## monoclinic I1 Mn2 P1 [Cm]
PBEsol results
density of states within about 0.4 eV of the Fermi energy: 0.441 states/eV per atom
maximum site-projected spin moment: 3.707 μ_B

## PdAsSe [Immm]
rev-vdW-DF2 results
volume: 19.1 Å3/atom
expt.: PdAsSe (P213): volume 18.87 Å³/atom (diffraction)

## Ti4ZnSnN2 [P-6m2], +0.5% biaxial strain in the (0001) plane
LDA results
volume: 13.1 Å3/atom

## tetragonal B1 Mn3 N3 [P4/mmm]
PET-OMat-S (machine-learned potential) results
volume: 9.3 Å3/atom

## NiPd [Pm-3m]
r2SCAN results
net magnetic moment μ: 0.57 Bohr magnetons per atom

## cubic Al1 Co1 Ni1 [F4̄3m]
MACE-MPA-0 (machine-learned potential) results
VRH shear modulus G: 18.37 GPa
Young's modulus E in the Hill approximation: 52.59 GPa
second-order elastic constant C11: 153.7 GPa
second-order elastic constant C12: 112.8 GPa
second-order elastic constant C13: 117.3 GPa
second-order elastic constant C33: 148.8 GPa

## monoclinic Al2 Ga6 N1 P7 [Pm], -0.8% biaxial strain in the (100) plane
PBE results
calculated lowest direct band-gap energy E_dir: 0.740 eV

## Pb3SnTi2O9 [Cmmm], at 4.5 GPa
LAK results
volume: 12.7 Å3/atom

## hexagonal Mo1 S2 Se2 Ta1 [P6̄m2]
PBE+D3(BJ) results
formation energy from the elements: -0.86 eV/atom

## orthorhombic Cd2 Mg1 Te3 [Imm2]
PBEsol results
volume: 33.9 Å3/atom

## Sn4GeSi3 [Pmm2]
LDA results
calculated bandgap: 0.00 eV

## monoclinic O5 Sb1 Ta1 [Pm], +0.8% biaxial strain in the (100) plane
LDA results
volume: 13.6 Å3/atom

## tetragonal Co1 Mn1 Ni3 Pt3 [P4̄m2], -1.5% biaxial strain in the (001) plane
WC results
density of states within about 0.2 eV of the Fermi energy: 1.304 states/eV per atom
spin polarisation of the electronic states near the Fermi level: -49.96 %
maximum site-projected spin moment: 3.005 μ_B

## trigonal Ge2 Pt3 Si1 Ti3 [P3m1], -1% biaxial strain in the (0001) plane
PBE results
calculated lowest direct band-gap energy E_dir: 1.340 eV

## fluorite-type SnO₂ [Fm3̄m]
PBEsol results
ρ_calc: 7.593 g cm⁻³
average nearest-neighbor distance: 2.204 angstrom
lattice parameter along the a axis: 5.090 angstrom
mean distance d_avg of the 8 nearest atoms from the Sn site: 2.204 angstrom
expt.: SnO2 (cassiterite, P42/mnm): density 6.95 g/cm³ (single crystal)

## rhombohedral ordered CdS₀.₅Se₀.₅ [R3m], +0.5% biaxial strain in the (0001) plane
SevenNet-0+D3(BJ) (machine-learned potential) results
volume: 27.1 Å3/atom

## orthorhombic N2 V1 W1 [Pmn2₁], +1.5% biaxial strain in the (001) plane
r2SCAN results
volume: 11.5 Å3/atom

## hexagonal Ir1 Sb1 Sc1 [P6̄2m]
PET-MAD-S 1.6 (machine-learned potential) results
B0: 135 GPa

## LiSbO2 [P3m1], at 4 GPa
r2SCAN+rVV10 results
electron effective mass: 0.95 m₀

## hexagonal Cs1 K2 [P6₃/mmc]
LDA results
density of states within about 0.4 eV of the Fermi energy: 0.846 states/eV per atom

## trigonal ordered PtS₀.₇₅Se₁.₂₅ [P3m1]
rev-vdW-DF2 results
lattice parameter along the a axis: 3.708 angstrom
cell parameter along the c axis: 19.80 angstrom
ρ_calc: 8.956 g cm⁻³
average nearest-neighbor distance: 2.482 angstrom

## cubic Al1 Mo1 Ta1 Ti1 [F4̄3m]
EAM (force field) results
remark: without LO-TO splitting
top zone-centre optical mode: 269 cm⁻¹

## orthorhombic ordered W₀.₇₅Mo₀.₂₅N [Pmm2]
PBE results
density of states within about 0.2 eV of the Fermi energy: 0.517 states/eV per atom

## orthorhombic B2 Co1 Fe1 [Imma]
PBEsol results
formation energy from the elements: -0.44 eV/atom

## hexagonal ordered Si₀.₅Ge₀.₅ [P6₃/mmc], -1.2% uniaxial strain along [11-20]
GFN1-xTB (tight binding) results
strain-induced change in total energy: 1.135 meV atom⁻¹
uniaxial stress (+ tensile, − compressive): -1.325 GPa

## Eu4Ir7As6 [Im-3m]
PBE+U results
lattice parameter along the a axis: 8.577 angstrom

## chalcopyrite AgInS₂ [I4̄2d]
PBEsol results
formation energy from the elements: -0.43 eV/atom

## trigonal Hf1 N3 Ti1 Zr1 [P3m1], +0.75% biaxial strain in the (0001) plane
SevenNet-0 (machine-learned potential) results
volume: 11.3 Å3/atom

## TaNbO5 [Pm]
HSE06@PBE results
calculated lowest direct band-gap energy E_dir: 4.255 eV

## LaYO3 [P-3m1], +2.25% shear strain between [11-20] and [1-100]
LDA results
calculated lowest direct band-gap energy E_dir: 3.694 eV

## CaZn3O4 [R3m], -3.6% uniaxial strain along [11-20]
PBEsol results
cell parameter along the c axis: 33.31 angstrom
ρ_calc: 4.973 g cm⁻³
average nearest-neighbor distance: 1.962 angstrom
shortest Ca–neighbor distance in the first coordination shell: 2.134 angstrom
distance from calcium to the furthest atom in its first coordination sphere: 2.383 angstrom
average transverse strain: 0.312 %

## fluorite-type SiO₂ [Fm3̄m]
PBEsol results
formation energy from the elements: -1.76 eV/atom
expt.: SiO2 (c II, P3121): formation enthalpy -910.7 kJ/mol, or -3.1463 eV/atom (298.15 K, crystalline form stable below 848 K)